DFT results

Formula	Space group	System	experiment	Method	Remark	Result
InCd$_2$LiTe$_4$	I$\bar{4}$2m, No. 121	-	-	perturbation theory (r²SCAN)	-	high-frequency dielectric constant ε$_∞$ used in the AMSET calculation 6.9
Sr6CaSn(BO3)6	R-3	-	-	r²SCANh, of the electrons alone, at long wavelengths	-	birefringence Δn 0.008; n 1.710
GaCd$_2$AgS$_4$	Pmn2$_1$, No. 31	-	-	AMSET without the carriers' screening of phonons (r²SCAN's bands fitted to HSE06's, with spin-orbit coupling)	-	μ$_e$ (AMSET, 600 K) 79 cm²/Vs; peak n-type thermoelectric power factor S²σ at 600 K from AMSET 3.5 μW/(cm K²); Seebeck coefficient calculated with AMSET at 600 K and an electron concentration of 10¹⁹ cm⁻³ -183 μV/K; peak n-type ZT at 600 K with an assumed lattice thermal conductivity 0.18; electron drift mobility along the second-best axis at T = 600 K from AMSET 77 cm²/Vs; inverse electron lifetime due to polar phonons in the impurity-free crystal at 600 K 104.2 per ps
NbSi	Cmcm, No. 63	-	-	r²SCAN	-	magnetic moment 0.00 μ_B/atom
wulfenite (MoPbO$_4$)	I4$_1$/a, No. 88	-	shear modulus = 25.05 GPa (298 K, Hill average from single-crystal elastic constants, ultrasonic pulse), Young's modulus = 66 GPa	r²SCAN	-	shear elastic modulus 26 GPa; modulus of elasticity in tension 70 GPa
GaCsBr$_4$	Pnma, No. 62	(210) face	-	r²SCAN	-	surface energy σ 0.07 J/m²
AlSb	-	-	-	perturbation theory for phonon-assisted absorption (PBEsol, moved to HSE06's band edges)	-	10 K absorption coefficient for phonon-assisted transitions at hν − E$_g$ = 0.2 eV 48.8 per cm; absorption coefficient for phonon-assisted transitions just above the energy gap 170.4 per cm
AgAl₂CuTe₄	I-4, No. 82	-	-	HSE06	-	volume per atom 29.2 Å3/atom
Ag2CdGeS4	Pna21	-	-	HSE06	-	formation energy -0.46 eV atom⁻¹
PdK$_2$P$_2$	Cmcm, No. 63	-	volume = 26.05 Å³/atom (diffraction)	r²SCAN+rVV10	-	volume per atom 25.7 Å3/atom
YBi3S6	R-3	(10-10) surface	-	r²SCAN+rVV10	-	surface energy σ 0.44 J/m²
MgZn2S3	Cc	-	-	r²SCAN	-	shear elastic modulus 29 GPa; modulus of elasticity in tension 77 GPa
IrNiSi	Pnma, No. 62	(013) face, NM calculation	-	r²SCAN	-	WF 5.01 eV
Ca2YNbO6	P21/c	-	CaY0.5Nb0.5O3 (alloy): static permittivity = 31 (ceramic, microwave frequency)	r²SCANh	-	ε(0) 37.6
Al$_3$ZnMg$_2$	P6$_3$/mmc, No. 194	-	-	r²SCAN	-	electrical resistivity due to phonon scattering at 300 K in the direction of highest conductivity, calculated with r²SCAN 9.44 micro-ohm cm; maximum-to-minimum directional resistivity ratio from the r²SCAN functional 1.60; phonon-limited resistivity at 77 K from the Ziman formula (r2SCAN) 1.51 micro-ohm cm; temperature coefficient of the phonon-limited resistivity at 300 K 0.375 % per K; Drude mean free time of electrons at 300 K from the r2SCAN functional 9.9 fs; intraband plasma energy at the r2SCAN level 6.78 eV
Ti2CSe	P63/mmc	-	-	r²SCAN	-	B$_0$ 172 GPa
Bi$_2$Pb$_3$Se$_6$	R$\bar{3}$m, No. 166	-	-	HSE06	-	calculated min. direct gap 0.77 eV
GaMg$_3$N	Pm$\bar{3}$m, No. 221	-	-	r²SCAN	-	κ-weighted median phonon MFP (r2SCAN, BTE, 300 K) 12.0 nm; four-phonon (4ph) share of scattering among the phonons responsible for heat transport at 300 K from the Peierls–Boltzmann equation in r2SCAN 13.6 %
AsSe2	P21	-	-	HSE06	-	calculated band-gap energy 1.38 eV
GdScO3	Pnma	-	thermal conductivity = 3.5 W/(m K) (350 K, 3-omega)	HSE06	without scattering by spins	a-axis lattice thermal conductivity at 300 K (BTE, HSE06) 3.74 W/mK; bb component of the lattice thermal conductivity tensor at 300 K (BTE with HSE06 force constants) 3.60 W/mK; HSE06 κ$_{ph}$(300 K) along the crystallographic c axis from the Peierls–Boltzmann equation 4.17 W/mK; directionally averaged lattice thermal conductivity κ$_L$ of the isotopically pure crystal at 300 K from the HSE06 phonon BTE 3.86 W/mK; lattice contribution to the thermal conductivity at 300 K, maximum over all directions (Boltzmann transport, HSE06) 4.17 W/mK
Sr4Se3S	R-3m	-	-	r²SCAN+rVV10	-	volume per atom 29.6 Å3/atom
ordered Ge$_{0.75}$Si$_{0.25}$O$_2$	P3$_2$21, No. 154	-	-	r²SCANh	-	calculated min. direct gap 5.69 eV; D$_{calc}$ 3.89 g/cm^3; E$_{compound}$ − E$_{competing}$ phases 49 meV atom⁻¹
Nb$_2$ScO$_6$	P2$_1$/c, No. 14	(10$\bar{1}$) face	-	r²SCAN	-	WF 4.38 eV
Al$_2$InKTe$_4$	I422, No. 97	(110) face	-	r²SCAN	may be polar	surface energy σ 0.57 J/m²
Y$_2$Te$_4$O$_{11}$	C2/c, No. 15	-	-	PBE0	-	calculated min. direct gap 5.55 eV; calculated E$_{gap}$ with SO coupling 5.44 eV; D$_{calc}$ 5.76 g/cm^3; E$_{compound}$ − E$_{competing}$ phases -3 meV atom⁻¹
ZnZrNb2O8	P2	(101) surface	-	r²SCAN	-	surface energy σ 1.29 J/m²
BeGeN2	I-42d	-	-	r²SCAN	-	D$_{calc}$ 4.95 g/cm^3; E$_{compound}$ − E$_{competing}$ phases -158 meV atom⁻¹; atomization energy per atom 5.07 eV atom⁻¹
In3Te2Se2	C2/m	-	-	rev-vdW-DF2	-	D$_{calc}$ 6.34 g/cm^3; E$_{compound}$ − E$_{competing}$ phases 17 meV atom⁻¹; Fermi-level density of states 0.23 per eV per atom
B-site ordered inverse spinel Fe$_2$NiO$_4$	P4$_1$22, No. 91	temperature: 300, grain: 20	-	Boltzmann equation in the hybrid HSE06	-	mean ratio of phonon linewidth to phonon frequency at 300 K from the Boltzmann equation with HSE06 force constants 1.42 %; coherence (tunnelling) conductivity normalised to total κ$_L$ at 300 K (HSE06 + BTE) 2.80 %
Cu6Au5Si	Immm	-	-	r²SCAN	-	D$_{calc}$ 13.60 g/cm^3; E$_{compound}$ − E$_{competing}$ phases 34 meV atom⁻¹; atomization energy per atom 3.79 eV atom⁻¹; Fermi-level density of states 0.26 per eV per atom
CaAgSi2	Cmcm	-	-	r²SCAN	-	r2SCAN resistivity of a square wire of width 8 nm at 300 K, including any spin-orbit correction 27.6 micro-ohm cm; τ$_{Drude}$(300 K) 17.1 fs; ρ$_{ph}$(77 K) from Ziman's formula (r2SCAN, with any SOC correction) 2.07 micro-ohm cm; intraband plasma energy at the r2SCAN level 4.19 eV; (1/ρ)(dρ/dT) of the phonon-limited resistivity at 300 K in r2SCAN with any SOC correction 0.385 % per K; r2SCAN electrical resistivity anisotropy ratio (max/min, including any SOC correction) 2.12
cubic antiperovskite Ca$_3$SbN	-	(110) face	-	r²SCAN+rVV10	-	surface energy σ 1.14 J/m²